DFT results

According to MACE-MPA-0 (machine-learned potential), Cu₂ScInS₄ (P222₁) has an average volume per atom of 21.7 Å^3/atom.
According to rVV10, ordered InAs₀.₅P₀.₅ (P4/mmm) has an average volume per atom of 23.0 Å^3/atom.
According to BEEF-vdW, FeB-type titanium monoboride (+4.5% [100] uniaxial strain) has an average volume per atom of 10.9 Å^3/atom. Experimentally, unstrained TiB (Pnma) has a volume of 10.67 Å³/atom (diffraction).
At the r2SCAN+D3(BJ) level, C6H3I3 (C2/c) shows an average volume per atom of 18.8 Å^3/atom.
According to vdW-DF-C09, TaW₂ (P6₃/mmc) has an average volume per atom of 17.1 Å^3/atom.
According to r²SCAN, cubic dipotassium hexachlororhenate (+1.5% [001] uniaxial strain) (remark: not the ground state) has an average volume per atom of 26.7 Å^3/atom. Experiment gives unstrained K2ReCl6 (Fm-3m) a volume of 26.64 Å³/atom (diffraction).
At the GFN1-xTB (tight binding) level, W₃S₂ (I4/mmm) shows an average volume per atom of 16.5 Å^3/atom.
At the MEAM (force field) level, Cr₈Co (I4/mmm) shows an average volume per atom of 11.7 Å^3/atom.
According to SevenNet-l3i5+D3(BJ) (machine-learned potential), ordered HgSe₀.₅Te₀.₅ (I2₁2₁2₁) has an average volume per atom of 32.1 Å^3/atom.
According to LAK, Ni₃Ga (Fm3̄m) has an average volume per atom of 11.6 Å^3/atom.
At the WC level, TaW₂Cu (Fm3̄m) shows an average volume per atom of 15.3 Å^3/atom.
According to SevenNet-0 (machine-learned potential), PdAg2CuIn2 (P3m1) has an average volume per atom of 17.9 Å^3/atom.
At the GGA-PBEsol level, Ti₅Si (Cmmm) (P = 5 GPa) (remark: doubtful: it relaxed to a cell whose proportions differ from the given one's by over 8%) shows an average volume per atom of 15.0 Å^3/atom.
At the r2SCAN+rVV10 level, Ta2Co2SiGe (Pm) shows an average volume per atom of 14.0 Å^3/atom.
At the PET-MAD-S 1.6 (machine-learned potential) level, Zr₅Zn₂Al (I4/mmm) shows an average volume per atom of 19.7 Å^3/atom.
According to r²SCAN, Ge₃Si₂C (P3m1) has an average volume per atom of 18.0 Å^3/atom.